Computed values

A sheet of CuTe (+1.5% biaxial strain in its plane) was studied in DFT (PBEsol) (remark: without LO-TO splitting), where its highest phonon wavenumber at q = 0 (without LO–TO splitting) equals 207 1/cm.

Ge₃Si (P3m1) was studied in r2SCAN meta-GGA (remark: without LO-TO splitting), where its highest phonon wavenumber at q = 0 (without LO–TO splitting) equals 407 1/cm.

Mo₂SeTe₃ (P3m1) (+2% uniaxial strain along [11-20], other dimensions held) was studied in PET-MAD-S 1.6+D3(BJ) (machine-learned potential) (remark: without LO-TO splitting), where its highest phonon wavenumber at q = 0 (without LO–TO splitting) equals 310 1/cm.

Within DFT (PBE), GaInN₂ (R3m) (remark: without LO-TO splitting) is found to have a highest phonon wavenumber at q = 0 (without LO–TO splitting) of 621 1/cm.

Within DFT (PBEsol), MgO₂Zn (Cm) (-0.75% biaxial strain in the (001) plane) (remark: without LO-TO splitting) is found to have a highest phonon wavenumber at q = 0 (without LO–TO splitting) of 551 1/cm.

bismuth oxyselenide (I4/mmm) (-2.4% uniaxial strain along [001], other dimensions held) was studied in PBEsol+D3(BJ) (remark: without LO-TO splitting), where its highest phonon wavenumber at q = 0 (without LO–TO splitting) equals 471 1/cm.

BaNiSnTe₄ (I4̄) was studied in PET-OMat-S (machine-learned potential) (remark: without LO-TO splitting), where its highest phonon wavenumber at q = 0 (without LO–TO splitting) equals 200 1/cm.

TaW (Cmmm) (-1.2% biaxial strain in the (001) plane) was studied in EAM (force field) (remark: without LO-TO splitting), where its highest phonon wavenumber at q = 0 (without LO–TO splitting) equals 198 1/cm.

Within PET-OMat-S (machine-learned potential), Cd₂F₆KRb (Fm3̄m) (remark: without LO-TO splitting) is found to have a highest phonon wavenumber at q = 0 (without LO–TO splitting) of 479 1/cm.

Within DFT (PBEsol), Be3ZnO4 (I-42m) (+0.5% biaxial strain in the (001) plane) (remark: without LO-TO splitting) is found to have a highest phonon wavenumber at q = 0 (without LO–TO splitting) of 780 1/cm.

molybdenum monocarbide (F4̄3m) was studied in DFT (PBEsol) (remark: without LO-TO splitting), where its highest phonon wavenumber at q = 0 (without LO–TO splitting) equals 579 1/cm.

CLaLuO (R3m) (+3% uniaxial strain along [0001], other dimensions held) was studied in DFT (PBEsol) (remark: without LO-TO splitting), where its highest phonon wavenumber at q = 0 (without LO–TO splitting) equals 537 1/cm.

Within DFT (PBE), a nanosheet of platinum ditelluride (remark: without LO-TO splitting) is found to have a highest phonon wavenumber at q = 0 (without LO–TO splitting) of 175 1/cm.

Pb3Se2Te (P-3m1) (-1.5% biaxial strain in the (0001) plane) was studied in PW91 (remark: without LO-TO splitting), where its highest phonon wavenumber at q = 0 (without LO–TO splitting) equals 143 1/cm.

Within PET-MAD-S 1.6+D3(BJ) (machine-learned potential), HfS₃Se₃Zr₂ (P3m1) (remark: without LO-TO splitting) is found to have a highest phonon wavenumber at q = 0 (without LO–TO splitting) of 321 1/cm.

AgF₄Li₃ (R3̄m) was studied in SevenNet-l3i5+D3(BJ) (machine-learned potential) (remark: without LO-TO splitting), where its highest phonon wavenumber at q = 0 (without LO–TO splitting) equals 554 1/cm.

AgMo (R3̄m) was studied in EAM (force field) (remark: without LO-TO splitting), where its highest phonon wavenumber at q = 0 (without LO–TO splitting) equals 191 1/cm.

MgNiZn₂ (P4/mmm) (on the lattice of NiHgZn2) was studied in PET-OMat-S (machine-learned potential) (remark: without LO-TO splitting), where its highest phonon wavenumber at q = 0 (without LO–TO splitting) equals 187 1/cm.

CoNi₂Sn₆ (I4/mmm) was studied in PET-OMat-S (machine-learned potential) (remark: without LO-TO splitting), where its highest phonon wavenumber at q = 0 (without LO–TO splitting) equals 184 1/cm.

Ni₂SbTi (P6₃/mmc) was studied in SevenNet-0 (machine-learned potential) (remark: without LO-TO splitting), where its highest phonon wavenumber at q = 0 (without LO–TO splitting) equals 188 1/cm.

InN₂Sc (Pmn2₁) (+1.6% uniaxial strain along [001]) was studied in r2SCAN+D3(BJ) (remark: without LO-TO splitting), where its highest phonon wavenumber at q = 0 (without LO–TO splitting) equals 633 1/cm.

P-gold(I) bromide (+2.4% biaxial strain in the (001) plane, other dimensions held) was studied in PBE+D3(BJ) (remark: without LO-TO splitting), where its highest phonon wavenumber at q = 0 (without LO–TO splitting) equals 238 1/cm.

Within SevenNet-l3i5 (machine-learned potential), NbO₆Pb₂Zr (P4/mmm) (remark: without LO-TO splitting) is found to have a highest phonon wavenumber at q = 0 (without LO–TO splitting) of 619 1/cm.

Within MACE-MPA-0 (machine-learned potential), LiAuSb (P4/nmm) (remark: without LO-TO splitting) is found to have a highest phonon wavenumber at q = 0 (without LO–TO splitting) of 279 1/cm.

CsF₂ITl (Imm2) was studied in PET-MAD-S 1.6 (machine-learned potential) (remark: without LO-TO splitting), where its highest phonon wavenumber at q = 0 (without LO–TO splitting) equals 361 1/cm.

Within DFT (PBEsol), Cu₂GaO₄Sc (P3̄m1) (remark: without LO-TO splitting) is found to have a highest phonon wavenumber at q = 0 (without LO–TO splitting) of 744 1/cm.

2H-molybdenum ditelluride (-1% biaxial strain in the (0001) plane) was studied in rev-vdW-DF2 (remark: without LO-TO splitting), where its highest phonon wavenumber at q = 0 (without LO–TO splitting) equals 286 1/cm. In the lab, unstrained MoTe2 (P63/mmc) shows a highest zone-centre phonon of 290 cm⁻¹ (micro-Raman).

Within CHGNet 0.3.0 (machine-learned potential), AgLi (Pm3̄m) (on the lattice of ScAg) (remark: without LO-TO splitting) is found to have a highest phonon wavenumber at q = 0 (without LO–TO splitting) of 162 1/cm.

hexagonal close-packed titanium was studied in RPBE (remark: without LO-TO splitting), where its highest phonon wavenumber at q = 0 (without LO–TO splitting) equals 164 1/cm.

Al₂GaN₄Sc (P3m1) was studied in MACE-MPA-0 (machine-learned potential) (remark: without LO-TO splitting), where its highest phonon wavenumber at q = 0 (without LO–TO splitting) equals 779 1/cm.

InBPSb (P3m1) was studied in PET-MAD-S 1.6 (machine-learned potential) (remark: without LO-TO splitting), where its highest phonon wavenumber at q = 0 (without LO–TO splitting) equals 662 1/cm.

Within DFT (PBE), sodium yttrium oxide (R3̄m) (remark: without LO-TO splitting) is found to have a highest phonon wavenumber at q = 0 (without LO–TO splitting) of 467 1/cm.